{"formula": "YAuGe", "sg": "P-6m2", "xc": "BEEF-vdW", "V/N [Å3/atom]": 21, "measured": "YAuGe (P63mc): volume 20.52 Å³/atom (diffraction)"}
{"formula": "CuMgBO3", "sg": "P2_1/m", "xc": "r²SCAN+rVV10", "V/N [Å3/atom]": 10}
{"formula": "LiCaBi2", "sg": "Fm-3m", "xc": "DFT (r2SCAN)", "V/N [Å3/atom]": 28}
{"formula": "monazite-type bismuth orthophosphate", "xc": "DFT (r2SCAN)", "V/N [Å3/atom]": 12, "measured": "BiPO4 (P21/m): volume 13.44 Å³/atom (diffraction)"}
{"formula": "SrHgTl2", "sg": "P4/mmm", "xc": "DFT-PBEsol", "V/N [Å3/atom]": 28}
{"formula": "TcSb2", "sg": "I4/mcm", "xc": "DFT (r2SCAN)", "V/N [Å3/atom]": 20}
{"formula": "Zn(NH3)CN2", "sg": "Cc", "xc": "r²SCAN+rVV10", "V/N [Å3/atom]": 12}
{"formula": "Y2Cu2In", "sg": "P4/mbm", "xc": "DFT (r2SCAN)", "V/N [Å3/atom]": 21}
{"formula": "CaWP2", "sg": "P6_3/mmc", "xc": "r²SCAN+rVV10", "V/N [Å3/atom]": 18}
{"formula": "LiHf2N3", "sg": "Cmcm", "xc": "hybrid DFT (HSE06)", "V/N [Å3/atom]": 13}
{"formula": "BaHfN2", "sg": "P4/nmm", "xc": "r²SCAN+rVV10", "V/N [Å3/atom]": 18}
{"formula": "ThPd2Si2", "sg": "I4/mmm", "xc": "DFT-PBEsol", "V/N [Å3/atom]": 17}
{"formula": "B2 ScAl", "sg": "Pm-3m", "xc": "r²SCAN+rVV10", "V/N [Å3/atom]": 19}
{"formula": "lanthanum diiodide (LaI2)", "sg": "I4/mmm", "xc": "r²SCAN+rVV10", "V/N [Å3/atom]": 36, "measured": "volume 35.81 Å³/atom (diffraction)"}
{"formula": "BaHgO2", "sg": "P6_3/mmc", "xc": "hybrid DFT (HSE06)", "V/N [Å3/atom]": 24, "measured": "BaHgO2 (P6322): volume 20.59 Å³/atom (diffraction)"}
{"formula": "CdSn2Br6", "sg": "C2/m", "xc": "r²SCAN+rVV10", "V/N [Å3/atom]": 29}
{"formula": "Cs3RhClF5", "sg": "P2_1/m", "xc": "r²SCAN+rVV10", "V/N [Å3/atom]": 23}
{"formula": "Tm3ScNi8Sn4", "sg": "Pmm2", "xc": "DFT (r2SCAN)", "V/N [Å3/atom]": 17}
{"formula": "PbAcTe", "sg": "I4/mmm", "xc": "DFT (r2SCAN)", "V/N [Å3/atom]": 36}
{"formula": "alpha-cristobalite SiO2", "sg": "P41212", "xc": "r²SCAN+rVV10", "V/N [Å3/atom]": 13, "measured": "volume 14.35 Å³/atom (diffraction)"}
{"formula": "TaPdAu", "sg": "Ama2", "xc": "DFT (r2SCAN)", "V/N [Å3/atom]": 16}
{"formula": "MgV2O5(SO4)", "sg": "P4/nmm", "xc": "DFT (r2SCAN)", "V/N [Å3/atom]": 14}
{"formula": "Rb2SiTe3", "sg": "P-1", "xc": "r²SCAN+rVV10", "V/N [Å3/atom]": 40}
{"formula": "LaRuIrBe2", "sg": "I4mm", "xc": "DFT (r2SCAN)", "V/N [Å3/atom]": 16}